Simulation summary

When O4 Pt1 Se1 [Cmcm] is calculated with DFT-HSE06, the computed direct band gap is 1.597 eV.
We ran PBE0 on MgZnGa2Al2O8 [Imm2] (-1% biaxial strain in the (001) plane) and found that its computed direct band gap is 6.227 eV and its median photon energy hν for optical transitions is 14.26 eV.
When Ga1 Sb1 [P42/mnm] is calculated with r2SCAN+rVV10, the computed direct band gap is 0.414 eV. As measured, Ga1 Sb1 (zinc blende, F-43m) has a band gap of 0.72 eV (300 K, optical absorption).
We ran DFT-HSE06 on MgBeCd2Te4 [P3m1] (on the lattice of MgBeZn2Te4) and found that its computed direct band gap is 2.348 eV and its hole effective mass (harmonic mean over directions) is 0.384 m0.
We ran DFT-HSE06 on La4 O8 Pt1 [Cmmm] (at 3 GPa) and found that its computed direct band gap is 3.525 eV.
We ran DFT-PBEsol on Mg2TiO4 [Imma] (-1.6% biaxial strain in the (010) plane) and found that its computed direct band gap is 3.373 eV.
When C7H4Cl2O [P21] (-3% biaxial strain in the (001) plane) is calculated with HSE06+D3, the computed direct band gap is 3.771 eV, the strain energy is 1.148 meV/atom and the average in-plane stress (σxx + σyy)/2 (tensile > 0) is -0.385 GPa.
We ran HSE06+D3 on Al2 Ga2 In2 Se1 Te5 [Cm] (+4.5% uniaxial strain along [010], other dimensions held) and found that its computed direct band gap is 1.409 eV, its strain energy is 11.97 meV/atom and its stress along the uniaxial loading direction (positive for tension) is 2.717 GPa.
We ran DFT-PBEsol on Cs3 O4 Sb1 [Imm2] and found that its computed direct band gap is 2.800 eV.
When Mo1 O4 Zn1 [P2/c] is calculated with B3PW91, the computed direct band gap is 4.039 eV and the median photon energy hν for optical transitions is 7.708 eV. As measured, Mo1 O4 Zn1 (P2/c) has an optical gap of 3.17 eV (at an unstated temperature, by optical absorption, on a powder of microcrystals).
When Ba3 O9 Ti2 Zr1 [Amm2] (+1% biaxial strain in the (001) plane, other dimensions held) is calculated with LAK, the computed direct band gap is 2.822 eV.
When Ba1 O6 Sr1 Ta1 Y1 [I-4] is calculated with DFT-HSE06, the computed direct band gap is 5.328 eV.
We ran sX-LDA on As3 Be4 K1 [P4/mmm] and found that its computed direct band gap is 1.263 eV.
When Br4 Cs2 I2 Ti1 [Immm] is calculated with M08-HX, the computed direct band gap is 5.131 eV.
We ran GLLB-SC on cubic CsPbCl3 and found that its computed direct band gap is 3.579 eV.
We ran B1WC on B1 Ga1 N2 [P-4m2] (+1% uniaxial strain along [110]) and found that its computed direct band gap is 4.753 eV.
We ran HISS on C5H5BrClN [Pca21] (at 1.5 GPa) and found that its computed direct band gap is 4.517 eV.
We ran SCAN on Ag2 Sn1 Te3 [Cmc21] (remark: doubtful: the gap is so narrow that the bands may be crossed or inverted) and found that its computed direct band gap is 0.090 eV.
When Ba2ScTaO6 [P4/mmm] (-1% uniaxial strain along [001]) is calculated with DFT-r2SCAN, the computed direct band gap is 1.580 eV. As measured, unstrained Ba2ScTaO6 (Fm-3m) has a band gap of 4.66 eV (powder, diffuse reflectance).
We ran r2SCAN+D3(BJ) on a two-dimensional crystal of Se8 Sn3 Ti1 (+1.5% uniaxial strain in its plane, at right angles to a shortest lattice vector, other dimensions held) and found that its computed direct band gap is 0.789 eV.
When ScOI [C2/m] is calculated with r2SCANh, the computed direct band gap is 3.162 eV.
We ran M06-HF on Ag1 C2 N3 [Pnma] (at 2 GPa) and found that its computed direct band gap is 10.84 eV.
When C18H10S2 [P21/c] is calculated with HSE06+D3(BJ), the computed direct band gap is 3.093 eV.
When CO2-III [Cmce] (at 2 GPa) is calculated with r2SCAN+D3(BJ), the computed direct band gap is 8.150 eV.